[HSE06@PBE] ordered WS0.75Se1.25 (No. 156), under biaxial strain of -1% in the (0001) plane: calculated VBM–CBM gap = 1.16 eV
[DFT-LDA] AgAuB2C2 (No. 164), under biaxial strain of -3% in the (0001) plane: calculated VBM–CBM gap = 0.00 eV
[GGA-PBE] NaInO2 (R-3m), at 10 GPa: calculated VBM–CBM gap = 2.31 eV [observed: NaInO2 (rhombohedral delafossite, R-3m) at ambient pressure: band gap = 3.9 eV (powder, diffuse reflectance spectroscopy)]
[GGA-PBE] Cd5Ga3 (No. 47), same cell size and shape as In5Ga3: calculated VBM–CBM gap = 0.00 eV
[GGA-PBE] L12 Pt3In, under biaxial strain of +0.8% in the (111) plane: calculated VBM–CBM gap = 0.00 eV [observed: unstrained Pt3In (Cu3Au type, Pm-3m): band gap = 0 eV (a metal, no gap)]
[r2SCAN+D3(BJ)] InGa3S4 (P3m1), on the lattice of InGa3Se4: calculated VBM–CBM gap = 1.01 eV
[GGA-PBE] CdZnW2O8 (P2), on the lattice of MgZnW2O8: calculated VBM–CBM gap = 2.85 eV
[mBJ] TaNb2VO10 (No. 81), under biaxial strain of -2.4% in the (001) plane: calculated VBM–CBM gap = 3.00 eV
[HSE06@PBE] Ta2O5 (No. 8): calculated VBM–CBM gap = 4.90 eV [observed: Ta2O5 (phase not stated): band gap = 4.0 eV (approximate)]
[LAK] HfZrN2 (P3m1): calculated VBM–CBM gap = 0.00 eV
[HSE06@PBE] ordered Ge0.5Si0.5O2 (No. 46): calculated VBM–CBM gap = 5.83 eV
[GGA-PBEsol] MgLuIn3Tl3 (No. 115), (001) plane strained biaxially by +1%, remaining dimensions unchanged: calculated VBM–CBM gap = 0.00 eV
[PBE0@PBE] ordered GeSe0.5Te0.5 (No. 166): calculated VBM–CBM gap = 0.85 eV
[PBE+D3(BJ)] NbMo3S7Se (No. 156), at a pressure of 8 GPa: calculated VBM–CBM gap = 0.00 eV
[LDA (VWN)] PbZrO3 (No. 99), same cell size and shape as PbTiO3: calculated VBM–CBM gap = 2.14 eV
[GGA-PBE] Ta3Si4C5Ge2 (No. 8): calculated VBM–CBM gap = 0.00 eV